half-Heusler TiPtGe, (110) surface, 4.2 Å thick by DFT (PBE) (remark: doubtful: the gap is so narrow that the bands may be crossed or inverted) -> calculated Eg 0.1 eV
monoclinic ScVB2 (P2_1/m, monoclinic), (010) surface, 6.1 Å thick by r2SCAN+rVV10 -> calculated Eg 0.0 eV
trigonal InGaAl2P4 (P3m1, trigonal), (11-20) surface, 7.8 Å thick by HSE06@PBE -> calculated Eg 2.5 eV
rhombohedral CdHgSTe (R3m, rhombohedral) by PBEsol+D3 -> calculated Eg 0.0 eV
rock-salt GdS by DFT (PBEsol) (remark: not the ground state) -> calculated Eg 0.0 eV
rhombohedral ordered In0.5Al0.5Sb (R3m, rhombohedral), (11-20) surface, 6.7 Å thick by DFT (PBE) (remark: doubtful: the gap is so narrow that the bands may be crossed or inverted) -> calculated Eg 0.1 eV
ScInO3 (R-3), (0001) surface, 9.6 Å film by HSEsol -> calculated Eg 4.4 eV
SnGeO4 (P21/c), (010) surface, 4.6 Å film by DFT (PBEsol) -> calculated Eg 2.1 eV
monoclinic OsSbSe (P2_1/c, monoclinic), (001) surface, 11.8 Å thick by r2SCAN meta-GGA -> calculated Eg 0.0 eV
orthorhombic ordered Zr0.5Ti0.5Si2 (Amm2, orthorhombic), (010) surface, 7.2 Å thick by revPBE -> calculated Eg 0.0 eV
monoclinic PtPdCo2Si4 (Pm, monoclinic) by DFT-LDA -> calculated Eg 0.0 eV
trigonal Si3GeSn2 (P3m1, trigonal), (11-20) surface, 8.3 Å film with H-terminated surfaces by PBE+D3 -> calculated Eg 1.2 eV
SnS (Pnma), (010) surface, 8.0 Å film by SCAN -> calculated Eg 1.1 eV; vs expt.: bulk SnS (orthorhombic, Pnma): band gap 1.1 eV (approximate)
rhombohedral ordered MgS0.5Se0.5 (R-3m, rhombohedral), (11-20) surface, 3.8 Å thick by RPBE -> calculated Eg 2.2 eV
tetragonal YSc2In2N5 (I4mm, tetragonal), (110) surface, 9.4 Å thick by revTPSS -> calculated Eg 0.4 eV
trigonal Te (P3221), (10-11) surface, 14.8 Å film by HSE06 hybrid DFT -> calculated Eg 0.0 eV; vs expt.: bulk Te (hexagonal, P3121): band gap 0.34 eV
TiO2(B) (C2/m, monoclinic) by DFT-LDA -> calculated Eg 2.6 eV; vs expt.: band gap 3.0 eV (TiO2 (B), n-type)
trigonal AlIn5N6 (P31m, trigonal), (10-10) surface, 5.3 Å thick by HSE06@PBE -> calculated Eg 1.2 eV
orthorhombic ordered Mg0.5Zn0.5O (Pmn2_1, orthorhombic), (100) surface, 9.9 Å thick by PBE0@PBE -> calculated Eg 4.5 eV; vs expt.: Mg0.5Zn0.5O (alloy): band gap 4.5 eV (film, metastable solid solution)
SiGeO4 (F-43m) by DFT (PBEsol) -> calculated Eg 4.3 eV
rhombohedral CoAl3 (R-3m, rhombohedral), (11-20) surface, 8.4 Å thick by DFT-LDA -> calculated Eg 0.0 eV
trigonal InGaPAs (P3m1, trigonal), (11-20) surface, 8.1 Å thick by PBE+D4 -> calculated Eg 1.5 eV
cubic ZnTe, (110) surface, 10.6 Å thick by HSE06 hybrid DFT -> calculated Eg 2.5 eV; vs expt.: bulk ZnTe (F-43m): band gap 2.39 eV (2 K)
monoclinic ordered MgSe0.4Te0.6 (C2/m, monoclinic), (100) surface, 18.3 Å thick by rSCAN -> calculated Eg 1.6 eV